DFT results

Zr₄Os₅Al (No. 166)
functional: DFT-PBE
formation energy: -0.5 eV per atom

BaFe2Si2O8 (P-3)
functional: DFT-PBEsol
cell volume per atom: 15 A^3/atom

BaCuBS₃ (No. 62)
functional: DFT-r2SCAN
cell volume per atom: 22 A^3/atom

NaBF4 (P-43m)
functional: DFT-r2SCAN
theoretical density: 2.50 g cm⁻³
decomposition energy (negative if stable): 51 meV per atom
atomization energy per atom: 4.92 eV per atom
experiment: NaBF4 (phase not stated): density = 2.47 g/cm³ (298 K, orthorhombic crystals)

LaPdBiSb (No. 129)
functional: DFT-r2SCAN
theoretical density: 8.87 g cm⁻³
decomposition energy (negative if stable): 14 meV per atom
atomization energy per atom: 4.15 eV per atom
DOS(EF): 0.62 per eV per atom

Zr₆BSe₃ (No. 182)
functional: DFT-PBE
formation energy: -0.9 eV per atom

Cs₅Ni₂Cl₉ (No. 12)
functional: r2SCAN+U
largest local moment: 1.66 Bohr magnetons
saturation magnetization: 0.00 T
energy by which FM order is favored over the best competing order: -6.2 meV per magnetic atom

Na2Te2O7 (Imma)
functional: an optimally tuned hybrid with spin-orbit coupling
calculated bandgap energy: 3.8 eV

monoclinic Cu₂SiS₃
functional: the RPA on formation and cohesion (on PBEsol's orbitals)
RPA cohesive energy: 3.70 eV per atom
RPA-calculated E_form: -0.56 eV per atom

KNbWO₆ (No. 3)
functional: DFT-r2SCAN
cell volume per atom: 14 A^3/atom

AgCrS₂ (No. 160)
functional: r2SCAN+rVV10
cell volume per atom: 18 A^3/atom
experiment: volume = 17.93 Å³/atom (4 K, diffraction)

La₂C₂Sb (No. 12)
functional: DFT-r2SCAN
formation energy: -0.7 eV per atom

KCdP (Pnma)
functional: HSEsol
cell volume per atom: 23 A^3/atom

Ba₂NiIrO₆ (No. 225)
functional: r2SCAN+U
total magnetic moment per atom: 0.0 μB per atom

CsBe₃SeI₅ (No. 4)
functional: DFT-HSE06
calculated minimum vertical gap between the valence and conduction bands: 4.45 eV

ordered BiI₁.₅Cl₁.₅ (No. 15)
functional: DFT (LDA)
total magnetic moment per atom: 0.0 μB per atom

AgY₂CuTe₄ (No. 156)
functional: r2SCAN+rVV10
calculated bandgap energy: 1.0 eV

Tl₂Mn₃Se₆ (No. 12)
functional: DFT-r2SCAN
theoretical density: 6.38 g cm⁻³
decomposition energy (negative if stable): 4 meV per atom
atomization energy per atom: 3.31 eV per atom
DOS(EF): 0.37 per eV per atom

CaThN₂ (No. 141)
functional: DFT-HSE06
total magnetic moment per atom: 0.0 μB per atom

FeNb₂Se₄ (No. 8)
functional: DFT-r2SCAN
theoretical density: 6.47 g cm⁻³
atomization energy per atom: 4.69 eV per atom
DOS(EF): 0.26 per eV per atom

Eu₂IF₃ (No. 194)
functional: r2SCAN+rVV10
formation energy: -3.6 eV per atom

TlAgO₂ (No. 166)
functional: DFT-HSE06
calculated bandgap energy: 0.3 eV

CsBCl₄ (No. 137)
functional: DFT-HSE06
calculated minimum vertical gap between the valence and conduction bands: 6.76 eV

Li₅Cr₃O₈ (No. 5)
functional: DFT-r2SCAN
formation energy: -2.3 eV per atom

KNaLaNbO₅ (No. 129)
functional: DFT-r2SCAN
cell volume per atom: 15 A^3/atom
experiment: volume = 15.55 Å³/atom (diffraction)

KCdSn (No. 194)
functional: DFT (LDA)
total magnetic moment per atom: 0.0 μB per atom

MgFeF6 (C2)
functional: r2SCAN+U
remark: the magnetic order is undecided
total magnetic moment per atom: 0.5 μB per atom

K4NaMn6Sb6 (I4/mmm)
functional: DFT-PBE
total magnetic moment per atom: 0.0 μB per atom

TlCu₃S₂ (No. 12)
functional: r2SCAN+rVV10
cell volume per atom: 18 A^3/atom

GeH₃Cl (No. 36)
functional: r2SCAN+D4
theoretical density: 2.29 g cm⁻³
decomposition energy (negative if stable): 46 meV per atom

Lu₂USc₂Pt₅ (No. 63)
functional: DFT-r2SCAN
formation energy: -1.2 eV per atom

LuHf₂TaO₈ (No. 3)
functional: G0W0 from r2SCAN
smallest vertical quasi-particle gap at the G₀W₀ level with an r²SCAN reference: 6.07 eV
r2SCAN-based G0W0 direct–fundamental gap difference: 0.01 eV